Simulation summary

Q: What does HSE give for LiCaP (P-6m2)?
A: The calculated least direct gap is 2.07 eV.

Task: estimate the HSE result for palmierite-type strontium orthovanadate.
Answer: calculated least direct gap 5.48 eV
In the lab, Sr3V2O8 (R-3m) shows an optical gap of 3.85 eV (rhombohedral, fundamental absorption boundary, optical absorption).

Q: What does HSE give for holmium orthoferrite perovskite (remark: 4f levels left out)?
A: The calculated least direct gap is 3.63 eV.
Experiment gives it an optical gap of 2.07 eV (taking the gap as direct, at room temperature, from a Tauc plot of absorbance, on a polycrystal).

Task: estimate the HSE result for Ba2SiSe4 (P21/m).
Answer: calculated least direct gap 3.25 eV

Q: What does HSE give for Sr3Sc2O6 (I4/mmm)?
A: The calculated least direct gap is 4.04 eV.

Q: What does HSE give for MgInAlS4 (I-4)?
A: The calculated least direct gap is 3.77 eV.

Task: estimate the HSE result for Ba3Br4Cl2 (P1).
Answer: calculated least direct gap 5.49 eV

Q: What does HSE give for Ti2SnO6 (P42/mnm)?
A: The calculated least direct gap is 3.27 eV.

Q: What does HSE give for potassium germanide (KGe) (P-43n)?
A: The calculated least direct gap is 1.50 eV and the calculated band gap with spin-orbit coupling is 1.47 eV.

Q: What does HSE give for copper thiophosphate (Cu3PS4) (I-42m)?
A: The calculated least direct gap is 2.46 eV, the density is 4.13 g/cm³ and the energy above competing phases is 8 meV/atom.

Q: What does HSE give for Sr2WO5 (P1)?
A: The calculated least direct gap is 3.92 eV, the density is 5.50 g/cm³ and the energy above competing phases is 78 meV/atom.
In experiments on Sr2WO5 (Pna21), the band gap is 4.0 eV (powder, UV-vis diffuse reflectance).

Task: estimate the HSE result for Bi2FeO6 (C2/c).
Answer: calculated least direct gap 2.01 eV